Computed values

DFT-r2SCAN predicts that GeSn [Pmna] (biaxial ε∥ = +0.5%, (001) plane) has a cell parameter a of 4.336 Å, a lattice constant b of 8.762 Å, a unit-cell edge length c of 6.072 Å, a mass density of 5.508 g/cc, a mean nearest-neighbour distance of 2.573 Å and a minimum distance from Sn to its nearest neighbors of 2.658 Å. DFT-PBEsol predicts that monoclinic O3W [P2_1/c] (under biaxial strain of +2% in the (001) plane, other dimensions fixed) has a strain energy Es of 5.224 meV/atom and a mean in-plane normal stress in the tension-positive convention of 4.193 GPa. GW (G0W0@PBEsol) gives NNbO [I4_1md] (8 GPa) a theoretical minimum direct band gap of 2.239 eV. As measured, NNbO (P21/c) has a band gap of 2.1 eV (film). LAK gives K2NiF4-type HfO4Sr2 a theoretical VBM–CBM gap of 4.45 eV. DFT-PBE predicts that AsTi [P6_3/mmc] (-0.5% [1-100] uniaxial strain) has a mean transverse normal strain of 0.145 %. GFN1-xTB (tight binding) predicts that MoSSe3W [Pmn2_1] (biaxial ε∥ = -0.5%, (010) plane) has a theoretical minimum direct band gap of 0.967 eV. DFT-r2SCAN gives CuIn5O8 [F-43m] a mean atomic volume of 13.4 Å³ per atom. MACE-MPA-0+D3(BJ) (machine-learned potential) gives Br4Cd3Cl2 [P-1] a mean atomic volume of 27.6 Å³ per atom. DFT-PBEsol gives Al2BiLaO6 [P4_2/mcm] a hole eff. mass (directional harmonic avg.) of 1.030 mₑ and a ΔE relative to the I-42m configuration of 2.329 meV/atom. DFT-r2SCAN predicts that GeIr2Si [P2_1/m] (remark: doubtful: it includes the strain energy of another functional's geometry) has a formation energy from the elements of -0.54 eV per atom. DFT-PBE predicts that AgCoSn8 [C222] (remark: doubtful: it includes the strain energy of another functional's geometry) has a formation energy from the elements of 0.01 eV per atom. DFT-PBEsol predicts that Al2GaIn3Sb6 [P-4m2] (biaxial ε∥ = -1%, (001) plane) has a cell parameter a of 4.444 Å, a unit-cell edge length c of 19.09 Å, a mass density of 5.281 g/cc, a mean nearest-neighbour distance of 2.703 Å, a minimum distance from Sb to its nearest neighbors of 2.667 Å and a distance from Sb to its farthest first-shell neighbor of 2.797 Å.